DFT results

Crystal  Symmetry  Case  Functional  Calculated direct band gap [eV]  measured
In2S2Se  C2/c  (001) surface, 8.9 Å film  HSE06  2.521  -
Bi2Sb4SeTe8  No. 8  atomically thin sheet, 2 layers  HSE06+D3  0.846  -
BeGeN2  No. 33  (010) slab, 14.8 Å film  HSE06  4.027  bulk BeGeN2 (Pmc21): band gap = 4.9 eV (powder, diffuse reflectance)
magnesium zinc oxide Mg2ZnO3  No. 40  (010) slab, 11.9 Å film  HSE06  3.744  -